Calculated properties

compound	symmetry	system	theory	remark	result	lab value
B1 AgCl	-	-3% (111) biaxial strain	GFN1-xTB (tight binding)	-	volume per atom 22 Å3/atom	unstrained AgCl (Fm-3m): volume = 21.33 Å³/atom (diffraction)
orthorhombic Ta2O5 (tantalum oxide)	#65	-1.5% (010) biaxial strain	DFT-LDA	doubtful	electron effective mass 0.38 mₑ	-
trigonal Mg5ZnO6 (magnesium zinc oxide)	#157	at 15 GPa	GGA-PBEsol	without LO-TO splitting	maximum zone-center phonon frequency (no LO-TO splitting) 631 cm^-1	-
trigonal GaScBN3	#156	-	PBEsol0	-	theoretical band gap E_g 3.9 eV	-
scheelite-type SrMoO4	#88	under uniaxial strain of +2% in the [001] direction	HSE06@PBE	-	theoretical direct band gap 5.540 eV	-
cubic intermetallic KPdIn	#216	at 3 GPa	GGA-PBE	-	volume per atom 27 Å3/atom	-
tetragonal Na3AsS4	#114	+2.4% (100) biaxial strain	GGA-PBE	-	E_strain 2.928 meV/atom; mean in-plane stress σ_∥ (positive = tensile) 0.991 GPa	-
monoclinic Pt3NiSi4 (platinum nickel silicide)	#6	+2% (001) biaxial strain	GGA-PBE	-	DOS within ~0.2 eV of E_F 0.243 states/eV per atom	-
monoclinic Hf3Ti4N7 (hafnium titanium nitride)	#12	-	PET-OMAD-S (machine-learned potential)	without LO-TO splitting	maximum zone-center phonon frequency (no LO-TO splitting) 643 cm^-1	-
orthorhombic SrYIr4C4 (strontium yttrium iridium carbide)	#22	-	PET-MAD-S 1.6 (machine-learned potential)	-	volume per atom 14 Å3/atom	-
monoclinic Bi3SbSeTe5	#6	under uniaxial strain of -2.4% in the [100] direction, other dimensions fixed	PBE+D3(BJ)	-	mean nearest-neighbour (NN) spacing 2.993 angstrom; shortest bond length from Te to its first coordination sphere 2.957 angstrom; longest Te–neighbour distance in the first coordination sphere 3.271 angstrom	-
orthorhombic intermetallic MoAl	#65	under uniaxial strain of +4.5% in the [100] direction	PET-OMat-S (machine-learned potential)	without LO-TO splitting	maximum zone-center phonon frequency (no LO-TO splitting) 348 cm^-1	-
trigonal Al6As2PSb3	#157	-	GGA-PBE	-	theoretical direct band gap 0.261 eV	-
rhombohedral Al4PAs3	#160	(0001) biaxial strain, ε_∥ = +3%, ε_⊥ = 0	GGA-PBEsol	-	theoretical band gap E_g 1.3 eV	-
tetragonal CuInO2 (copper indium oxide)	#99	at 12 GPa	SevenNet-l3i5 (machine-learned potential)	-	volume per atom 11 Å3/atom	CuInO2 (R-3m) at ambient pressure: volume = 13.60 Å³/atom (diffraction)
trigonal GeBi2Sb2S7	#164	-	MACE-MPA-0 (machine-learned potential)	doubtful: it includes the strain energy of another functional's geometry	formation energy from the elements -0.3 eV per atom	-